monoclinic GeAs: calculated and measured properties

Highest zone-center phonon (calculated without LO-TO splitting)
- calculated, r2SCAN+rVV10: 310 cm⁻¹
- lab: 308 cm⁻¹ (single crystal, polarized Raman)

Density
- calculated, rev-vdW-DF2: 5.17 g/cm³
- calculated, r2SCAN+D3(BJ): 5.222 g/cm³
- calculated, r2SCAN+rVV10: 5.19 g/cm³
- calculated, HSEsol: 5.28 g/cm³
- calculated, r2SCAN+D4: 5.14 g/cm³
- calculated, optB86b-vdW: 5.23 g/cm³
- lab: 5.37 g/cm³ (SiAs type, directly measured density)

Band gap
- calculated, optB88-vdW: 0.19 eV
- calculated, HSE06@PBE: 0.75 eV
- calculated, PBEsol+D3(BJ): 0.30 eV
- calculated, HSEsol: 0.96 eV
- calculated, r2SCAN+rVV10: 0.64 eV
- calculated, r2SCAN+D3(BJ): 0.58 eV
- calculated, LDA: 0.20 eV
- calculated, MS1: 0.64 eV
- calculated, rev-vdW-DF2: 0.17 eV
- calculated, HSE06: 0.95 eV
- calculated, SCAN+rVV10: 0.49 eV
- calculated, SCAN: 0.52 eV
- calculated, QSGW: 1.36 eV
- calculated, HISS: 1.18 eV
- lab: 0.8 eV (monoclinic layered, single crystal, 77 K, scanning tunnelling spectroscopy)